Computed values

Mn2Pd3 in I4/mmm by PBEsol (remark: not the ground state) -> density of states within about 0.2 eV of the Fermi level 0.507 states/eV per atom, spin polarisation near the Fermi level -20.94 %, largest spin moment on one atom 3.890 μB [expt.: Mn0.80Pd1.20 (alloy, CuAuI type, P4/mmm): ordered moment 4.2 μB (for Mn, 298 K, neutron diffraction)]
Bi3Te4 in R-3m, sheet, 1 layer by v2-sregTM -> density of states within about 0.2 eV of the Fermi level 0.483 states/eV per atom
rhombohedral PtNiF2 in R-3m by PBEsol -> density of states within about 0.2 eV of the Fermi level 0.506 states/eV per atom, mean Fermi velocity 4.005 10⁵ m/s, spin polarisation near the Fermi level 1.25 %, elastic constant C11 155.4 GPa, elastic constant C12 64.65 GPa, elastic constant C13 2.02 GPa
orthorhombic W2MoCo3 in Pmm2 by SOGGA -> density of states within about 0.2 eV of the Fermi level 1.161 states/eV per atom
hexagonal ZrNiGe(10-10) slab in P63mc, 10.6 Å thin film by HSE06 -> density of states within about 0.2 eV of the Fermi level 0.269 states/eV per atom
V7Pt in I4/mmm, (100) surface, 8.4 Å film by TASK -> density of states within about 0.2 eV of the Fermi level 0.940 states/eV per atom
hexagonal MnCoGe in P63/mmc by LDA -> density of states within about 0.2 eV of the Fermi level 0.828 states/eV per atom, spin polarisation near the Fermi level -14.03 %, largest spin moment on one atom 2.429 μB [expt.: ordered moment 2.4 μB (hexagonal Ni2In-type, for Mn, NMR)]
rhombohedral RuRh2Pd(11-20) slab in R-3m, 5.4 Å thin film by HSE12 -> density of states within about 0.2 eV of the Fermi level 0.653 states/eV per atom